DFT results

DFT-r2SCAN gives trigonal ZrTaWTc3 (No. 156) a cell volume per atom of 16.1 A^3/atom.

When CdInGaS4 (P3m1) is measured, the volume is 24.13 Å³/atom (diffraction). HSE06+D3 gives CdInGaS4 (R3m) a cell volume per atom of 22.3 A^3/atom.

DFT-HSE06 predicts that NaAs (P212121) has a computed lowest direct bandgap of 1.20 eV.

DFT-r2SCAN gives monoclinic LuBi2ReO8 (No. 5) a magnetic moment of 0.00 Bohr magnetons per atom.

r2SCAN+D4 gives triclinic niobium oxide dibromide (No. 2) a magnetic moment of 0.00 Bohr magnetons per atom.

DFT-r2SCAN predicts that orthorhombic cobalt monoboride (No. 62) has a bandwidth of hyperbolic dispersion of 0.00 eV, a metric chroma (C*) of 8, a CIELAB L* of 81, a color coordinate a* of -1, a b* (yellowness/blueness) of 8 and a solar absorptance of a flat surface of 41 %.

DFT-r2SCAN predicts that tetragonal Pt2CdGa (No. 123) has a solar absorptance of a flat surface of 38 %, a localised surface plasmon Q factor (−ε1/ε2) for 633 nm light of 0.05, a 633 nm reflectivity of 53 % and a visible light transmittance of a film 10 nm thick of 32 %.

HSE06+D3 gives CsAgTe (Pnma) a magnetic moment of 0.00 Bohr magnetons per atom.